Computed values

PBE+D3(BJ) run on SrH2 in Fm-3m, #225 finished: maximum phonon frequency at Γ (simulation cell) = 1021 1/cm
DFT (PBE) run on MgO in I4/mmm, P substituting for O, under -1.2% of biaxial strain in the (001) plane, 1 in 16 finished: calculated widest band gap in the vicinity of the Fermi level = 3.121 eV, calculated occupied-unoccupied gap = 0.000 eV; vs measured: undoped MgO (rock-salt, Fm-3m): band gap 8.0 eV (approximate value)
DFT (PBEsol) run on CdZn5O6 in P3m1, #156, Cu substituting for Zn (site 1 of 5), on 1 of 15 sublattice sites finished: net spin magnetisation per cell = 1.04 μ_B, highest spin magnetic moment among all atomic sites = 0.546 μ_B
DFT (r2SCAN) run on ordered Ge0.75Si0.25 in P-6m2, #187 finished: cell length a = 3.958 angstrom, cell parameter along the c axis = 12.97 angstrom
HSE06@PBE run on W2S3Se in Cm, sheet, 1 layer finished: calculated band gap Eg = 2.37 eV
DFT (PBEsol) run on CuO in F-43m, #216 finished: electronic density of states near the Fermi level (within about 0.4 eV) = 1.046 states/eV per atom
DFT (PBE) run on TaMoN in P4/nmm, (100) surface, 4.6 Å film finished: average nearest-neighbor distance = 2.057 angstrom, vertical distance between the film's topmost and bottommost nuclei = 3.092 angstrom, minimum nearest-neighbour distance = 1.997 angstrom
DFT (PBE) run on ordered Hf0.5Zr0.5N in C2/m, #12, O substituting for N (next to 2 Hf and 4 Zr), 12.5% O substitution finished: cell length a = 10.71 angstrom, b-axis length = 3.224 angstrom, cell parameter along the c axis = 5.617 angstrom, average bond length at the dopant site (6 nearest neighbors) = 2.355 angstrom, relative change in volume per atom = 0.207 %
DFT (PBE) run on beta-AgMgSb, (100) slab, 4.5-Å-thick slab (remark: doubtful: the gap is so narrow that the bands may be crossed or inverted) finished: calculated band gap Eg = 0.02 eV; vs measured: bulk AgMgSb (I-4c2): band gap 0.16 eV (estimate from experiment)
DFT (PBE) run on WGeSi in I4mm, #107, (110) slab, 4.6-Å-thick slab finished: electronic density of states near the Fermi level (within about 0.2 eV) = 0.920 states/eV per atom
DFT (PBEsol) run on RhPt in R-3m, #166, (11-20) slab, 6.8-Å-thick slab finished: surface energy σ = 2.49 J/m^2
PBEsol0 run on In3GaPSb3 in Amm2 (remark: doubtful: the run may have ended in a false, metastable or unconverged electronic or spin state) finished: calculated band gap Eg = 0.32 eV
DFT (r2SCAN) run on In2CO in R3m, #160, (11-20) slab, 3.7-Å-thick slab (remark: doubtful: it includes the strain energy of another functional's geometry) finished: surface energy σ = 0.87 J/m^2
MACE-MPA-0+D3(BJ) (machine-learned potential) run on theta-Al2O3 in C2/m, #12 finished: V/N = 9.5 Å³/atom; vs measured: volume 9.37 Å³/atom (diffraction)
r²SCAN+D4 run on La6In8ICl in I4/m finished: electronic density of states near the Fermi level (within about 0.4 eV) = 0.385 states/eV per atom
DFT (PBEsol) run on TiCoSi in P31m, #157 finished: cell length a = 5.955 angstrom, cell parameter along the c axis = 3.682 angstrom
DFT (r2SCAN) run on Al6P2AsSb3 in Pmm2, #25, Ru substituting for Al (site 5 of 6), on 1 of 24 sublattice sites (remark: doubtful) finished: substitutional energy = 2.21 eV
DFT (PBE) run on PtCuAl4 in I422, (100) surface, 9.2 Å film finished: electron work function = 4.17 eV
HSE06@PBE run on ordered Hf0.5Zr0.5S2 in C2/m, #12, two-dimensional (2D) nanosheet, 2 ML finished: electron affinity = 4.91 eV
r²SCAN+D3(BJ) run on SnPt2S6 in P-31m, #162 finished: calculated minimum vertical band gap = 1.542 eV
HSE06@PBE run on InGa2N3 in Imm2, (010) surface, 20.0 Å film finished: calculated band gap Eg = 1.63 eV
DFT (LDA) run on K in Im-3m, #229 finished: V/N = 58.6 Å³/atom; vs measured: volume 71.77 Å³/atom (66 K, diffraction)
WC run on Zr3GeO8 in P2/m, #10 finished: direction-averaged hole mass mh (harmonic mean) = 1.924 m0
DFT (PBE) run on In2Ga5As7 in P1, #1, neutral As vacancy defect (site 7 of 7), calculated in a cell of 28 atoms (remark: doubtful: the moment doesn't fit the electron count, so bands are partly filled on this k-mesh) finished: calculated occupied-unoccupied gap = 0.000 eV
DFT (LDA) run on WCu in Cmme, #67 finished: formation energy from the elements = 0.23 eV/atom
DFT (PBEsol) run on VMoN2 in P-6m2, #187, Sb substituting for Mo, on 1 of 8 sublattice sites (remark: doubtful: the average over energy may be far from the value at the Fermi level itself, and can even change the other way) finished: electronic density of states near the Fermi level (within about 0.4 eV) = 0.507 states/eV per atom
r²SCAN+rVV10 run on ordered Mg0.5Zn0.5O in Pmc21, #26, (010) slab, 11.2-Å-thick slab finished: E_vac − E_VBM = 5.18 eV
PW91 run on NaCl-type InSe, (110) slab, 10.5-Å-thick slab finished: electronic density of states near the Fermi level (within about 0.2 eV) = 0.399 states/eV per atom
DFT (PBE) run on Ca6As3BrCl2 in P31m, #157 finished: mixing energy relative to Ca2AsCl and Ca2AsBr in the P3m1 structure = 1.894 meV atom⁻¹
PET-OMat-S (machine-learned potential) run on ordered Si0.5Ge0.5 in Pmm2, #25, neutral Si vacancy defect (next to 3 Ge and 1 Si), in the germanium-rich limit, using a cell of 32 atoms finished: formation energy = 2.88 eV
HSE06@PBE run on InGaSSe in R3m, neutral S vacancy, 28-atom cell finished: calculated widest band gap in the vicinity of the Fermi level = 1.011 eV, calculated occupied-unoccupied gap = 1.011 eV
DFT (PBEsol) run on CSi7 in R3, As substituting for Si (site 3 of 3), 1 in 28 finished: electronic density of states near the Fermi level (within about 0.4 eV) = 0.211 states/eV per atom